{"compound": "AlB3N2As2", "space_group": "P3m1, #156", "method": "GFN1-xTB (tight binding)", "remark": "without LO-TO splitting", "highest optical phonon frequency at Γ [cm^-1]": 856}
{"compound": "RuCoCuAl intermetallic", "space_group": "F-43m, #216", "method": "PBEsol", "remark": "without LO-TO splitting", "highest optical phonon frequency at Γ [cm^-1]": 338}
{"compound": "Cd3BeSe2Te2", "space_group": "P3m1", "method": "SevenNet-l3i5+D3(BJ) (machine-learned potential)", "remark": "without LO-TO splitting", "highest optical phonon frequency at Γ [cm^-1]": 389}
{"compound": "CoCu2Al3", "space_group": "Fmm2", "method": "SevenNet-l3i5 (machine-learned potential)", "remark": "without LO-TO splitting", "highest optical phonon frequency at Γ [cm^-1]": 409}
{"compound": "In4Sb3P", "space_group": "P-43m, #215", "system": "+1.5% uniaxial strain parallel to [110]", "method": "PBEsol", "remark": "without LO-TO splitting", "highest optical phonon frequency at Γ [cm^-1]": 277}
{"compound": "antimony sulfide", "system": "sheet", "method": "PET-OMat-S (machine-learned potential)", "remark": "without LO-TO splitting", "highest optical phonon frequency at Γ [cm^-1]": 279}
{"compound": "SiHfCN", "space_group": "P4/mmm", "method": "MACE-MPA-0 (machine-learned potential)", "remark": "without LO-TO splitting", "highest optical phonon frequency at Γ [cm^-1]": 569}
{"compound": "magnesium cadmium telluride (MgCdTe2)", "space_group": "P-4m2, #115", "system": "-1.6% uniaxial strain parallel to [001]", "method": "PET-OMat-S (machine-learned potential)", "remark": "without LO-TO splitting", "highest optical phonon frequency at Γ [cm^-1]": 245}
{"compound": "rutile tin dioxide", "space_group": "P42/mnm, #136", "system": "[100]–[001] shear strain: +2.25%", "method": "PBE", "remark": "without LO-TO splitting", "highest optical phonon frequency at Γ [cm^-1]": 708, "experiment": "unstrained SnO2 (rutile, P42/mnm): highest zone-centre phonon 782 cm⁻¹ (single crystal, B2g, Raman active)"}
{"compound": "CSi3O8", "space_group": "P3m1, #156", "method": "SevenNet-0 (machine-learned potential)", "remark": "without LO-TO splitting", "highest optical phonon frequency at Γ [cm^-1]": 1326}
{"compound": "tin silicide (SnSi3)", "space_group": "Fmm2, #42", "system": "[100]–[001] shear strain: +1.8%", "method": "GFN1-xTB (tight binding)", "remark": "without LO-TO splitting", "highest optical phonon frequency at Γ [cm^-1]": 474}
{"compound": "stannite-type CZTSe", "system": "at 4 GPa", "method": "MACE-MPA-0 (machine-learned potential)", "remark": "without LO-TO splitting", "highest optical phonon frequency at Γ [cm^-1]": 231, "experiment": "Cu2ZnSnSe4 (I-4) at ambient pressure: highest zone-centre phonon 236 cm⁻¹ (powder, Raman)"}
{"compound": "indium gallium scandium nitride (In4Ga3ScN8)", "space_group": "Pm, #6", "method": "GFN1-xTB (tight binding)", "remark": "without LO-TO splitting", "highest optical phonon frequency at Γ [cm^-1]": 563}
{"compound": "titanium platinum sulfide (TiPtS4)", "space_group": "P2/m, #10", "method": "SevenNet-l3i5+D3(BJ) (machine-learned potential)", "remark": "without LO-TO splitting", "highest optical phonon frequency at Γ [cm^-1]": 333}
{"compound": "YB6", "space_group": "Pm-3m", "method": "r2SCAN", "remark": "without LO-TO splitting", "highest optical phonon frequency at Γ [cm^-1]": 1350}
{"compound": "TiSiC2", "space_group": "P3m1, #156", "method": "PET-OMat-S (machine-learned potential)", "remark": "without LO-TO splitting", "highest optical phonon frequency at Γ [cm^-1]": 728}
{"compound": "NaLiClBr", "space_group": "R3m", "system": "at 0.5 GPa", "method": "PBE", "remark": "without LO-TO splitting", "highest optical phonon frequency at Γ [cm^-1]": 294}
{"compound": "Ga2TeSe", "space_group": "R3m, #160", "system": "at 1 GPa", "method": "MACE-MPA-0+D3(BJ) (machine-learned potential)", "remark": "without LO-TO splitting", "highest optical phonon frequency at Γ [cm^-1]": 273}
{"compound": "SbAl3P3As", "space_group": "Pmm2, #25", "method": "MACE-MPA-0 (machine-learned potential)", "remark": "without LO-TO splitting", "highest optical phonon frequency at Γ [cm^-1]": 399}
{"compound": "ZnCu2 intermetallic", "space_group": "I4/mmm, #139", "system": "(001) in-plane biaxial strain of +2%, no out-of-plane cell relaxation", "method": "PBE", "remark": "without LO-TO splitting", "highest optical phonon frequency at Γ [cm^-1]": 169}
{"compound": "Ge3Si", "space_group": "P63mc, #186", "system": "[0001]–[1-100] shear strain: +1.5%", "method": "Tersoff (force field)", "remark": "without LO-TO splitting", "highest optical phonon frequency at Γ [cm^-1]": 430}
{"compound": "InGaSeTe", "space_group": "R3m, #160", "system": "biaxially strained by -3% in the (0001) plane", "method": "LDA", "remark": "without LO-TO splitting", "highest optical phonon frequency at Γ [cm^-1]": 267}
{"compound": "HfSiN2O", "space_group": "Cc, #9", "method": "PBEsol", "remark": "without LO-TO splitting", "highest optical phonon frequency at Γ [cm^-1]": 998}
{"compound": "CsO", "space_group": "Immm", "method": "SevenNet-l3i5 (machine-learned potential)", "remark": "without LO-TO splitting", "highest optical phonon frequency at Γ [cm^-1]": 792, "experiment": "highest zone-centre phonon 742 cm⁻¹ (by Raman scattering)"}